Computed values

HSE06 run on EuCuGa2 (Cmcm) finished: calculated bandgap energy = 0.0 eV
r2SCAN run on Fe3Ge (Pm-3m), Re_Ge, 1 in every 8 substituted (remark: doubtful) finished: ΔE_sub = 2.2 eV
r2SCAN run on Fe4Si3Ge5 (C2) finished: speed of sound (shear waves, polycrystal) = 3.541 km s⁻¹, Debye temperature derived from elastic moduli = 468.4 K
PBEsol run on Ba2SmCu3O6(101) slab (P4/mmm), 3.7 Å thin film finished: work function = 3.9 eV
HSE06 run on Y5Ge2O12 (C2/m), S_O (site 3 of 4), 1 in every 24 substituted finished: ΔE_sub = -0.2 eV
HSE06 run on Fe3PtNi4 (P-1) finished: electronic DOS in a window of about ±0.4 eV centered on the Fermi energy = 0.291 states/eV per atom, near-EF spin polarization = -28.81 %, maximum spin magnetic moment on a single atom = 3.381 μB
r2SCAN-L run on CuF3 (C2/m) finished: calculated bandgap energy = 1.1 eV
M06-2X run on BeH2O2 (P2_12_12_1), Au_Be, 1 in every 8 substituted (remark: doubtful) finished: calculated maximum bandgap in the neighbourhood of the Fermi energy = 5.338 eV
LDA run on Cd2Zn2S3Te (Pm), Cu_Zn (next to 3 S and 1 Te), 1 in every 8 substituted finished: calculated maximum bandgap in the neighbourhood of the Fermi energy = 0.566 eV, calculated ε(lowest unoccupied) − ε(highest occupied) = 0.000 eV
r2SCAN run on Zr3Ti2TaN6(010) slab (C2/m), 4.7 Å thin film finished: work function = 3.0 eV
LDA run on In8N4P2SbAs (P1) finished: electronic DOS in a window of about ±0.4 eV centered on the Fermi energy = 0.187 states/eV per atom
WC run on Cd3STe2 (P3m1), (11-20) surface, 4.4 Å film (remark: doubtful: it includes the strain energy of another functional's geometry) finished: surface energy σ = 0.3 J m-2
r2SCAN run on Pd2NiPt3Si4 (Amm2) finished: average nearest-neighbor distance around Pt (CN = 13) = 2.769 Å
SevenNet-l3i5 (machine-learned potential) run on Al4Zr2TiO12 (R-3) finished: C44 = 110.2 GPa, maximum zone-centre vibrational frequency of the computational cell = 764.1 cm^-1, energy of mixing ΔE_mix (reference states: Al4Ti3O12 and Al4Zr3O12, both in space group R-3) = 33.86 meV atom⁻¹, ν_VRH = 0.285, polycrystalline longitudinal sound velocity = 8.811 km s⁻¹, speed of sound (shear waves, polycrystal) = 4.832 km s⁻¹
HSE06 run on Zr2Pd2Cu2GaAl (P-4m2), Al_Ga (q = 0), 32-atom supercell, referenced to the pure elements (remark: doubtful: it includes the strain energy of another functional's geometry) finished: defect formation energy = -0.2 eV
r2SCAN run on ScCoP(010) slab (Pnma), 3.7 Å thin film finished: valence band maximum below the vacuum level = 3.4 eV
DSH run on Zn2TiO4 (P4322), Se substituting for Zn (6-fold site), 1 in 8 finished: calculated ε(lowest unoccupied) − ε(highest occupied) = 2.617 eV
MS-PBEl run on TiMo2S6 (Cm) (remark: doubtful: so small a gap may close between the k-points) finished: calculated bandgap energy = 0.0 eV
r2SCAN run on LaSnSe (I4/mmm) finished: cell parameter a = 4.219 Å, cell parameter along the c axis = 19.32 Å, crystal density = 6.501 g cm⁻³, nearest-neighbor distance averaged over all atoms = 3.034 Å, minimum interatomic distance = 2.983 Å
LDA+U run on TbPtP (P-6m2) finished: magnetic moment per atom = 2.0 Bohr magnetons per atom
TASK run on Sr2Au3Sn4Ge (P-4m2), Ge_Au (q = 0) (5-fold site), 30-atom simulation cell finished: electronic DOS in a window of about ±0.4 eV centered on the Fermi energy = 0.282 states/eV per atom
r2SCAN run on Ti2NbCN2(100) slab (I4mm), 4.6 Å thin film (remark: doubtful) finished: electronic DOS in a window of about ±0.2 eV centered on the Fermi energy = 0.445 states/eV per atom
MACE-MPA-0 (machine-learned potential) run on YAlSn2 (P4/mmm), Y_Al (q = 0), 32-atom supercell, referenced to the pure elements finished: defect formation energy = -0.9 eV
SevenNet-0 (machine-learned potential) run on Sc3O(11-20) slab (P6_322), 8.4 Å thin film finished: surface energy σ = 0.8 J m-2
LDA run on Sc2SiS (R-3m), (11-20) surface, 7.4 Å film finished: electronic DOS in a window of about ±0.2 eV centered on the Fermi energy = 0.473 states/eV per atom
PBEsol run on Pr2Fe2O3Se2 (I4/mmm) finished: cell parameter a = 3.938 Å, crystal density = 7.170 g cm⁻³, nearest-neighbor distance averaged over all atoms = 2.267 Å, minimum interatomic distance = 1.969 Å [observed: a = 4.045 Å]
HSE06 run on BaSrBiAt (R3m) finished: calculated maximum bandgap in the neighbourhood of the Fermi energy = 1.391 eV, calculated ε(lowest unoccupied) − ε(highest occupied) = 1.391 eV
r2SCAN run on UPd2Ge2(100) slab (I4/mmm), 6.1 Å thin film (remark: not the ground state) finished: electronic DOS in a window of about ±0.2 eV centered on the Fermi energy = 0.724 states/eV per atom, near-EF spin polarization = 26.58 %, maximum spin magnetic moment on a single atom = 2.847 μB
PET-OMat-S (machine-learned potential) run on WNi12Zn3 (P4/mmm) finished: isotropic shear modulus μ (Hill approximation) = 79.62 GPa, VRH-averaged elastic modulus E = 208.9 GPa, C11 = 251.8 GPa, C12 = 154.2 GPa, C13 = 153.9 GPa, C33 = 240.0 GPa
PBEsol+DMFT run on TaCo3 (I4/mmm) finished: largest lasting magnetic moment of any d shell in the paramagnetic regime = 0.446 μB, largest instantaneous d-shell magnetic moment = 1.487 μB
HSE06 run on Mg2SeS (P-4m2) finished: calculated bandgap energy = 3.8 eV
MACE-MPA-0 (machine-learned potential) run on Ta4NbMo2C7 (Cm), W substituting for Mo (site 1 of 2), 1 in 6 finished: ΔE_sub = 0.1 eV